Computed values

Mo5W3N8 in No. 187, -0.75% [0001] uniaxial strain by r²SCAN → density of states within about 0.4 eV of the Fermi level 0.362 states/eV per atom, energy relative to the unstrained cell 1.242 meV/atom, uniaxial stress, positive in tension -5.109 GPa
AgHgAsS3 in Cc, -4.5% biaxial strain in the (001) plane by r²SCAN → theoretical band gap 1.58 eV; vs experiment: unstrained AgHgAsS3 (Cc): optical gap 1.9 eV (at an unstated temperature)
2H-InCuO2 in No. 194 by PBE0 → theoretical band gap 2.48 eV
Ta2NbN3 in P-6 by r²SCAN (remark: doubtful) → density of states within about 0.2 eV of the Fermi level 0.094 states/eV per atom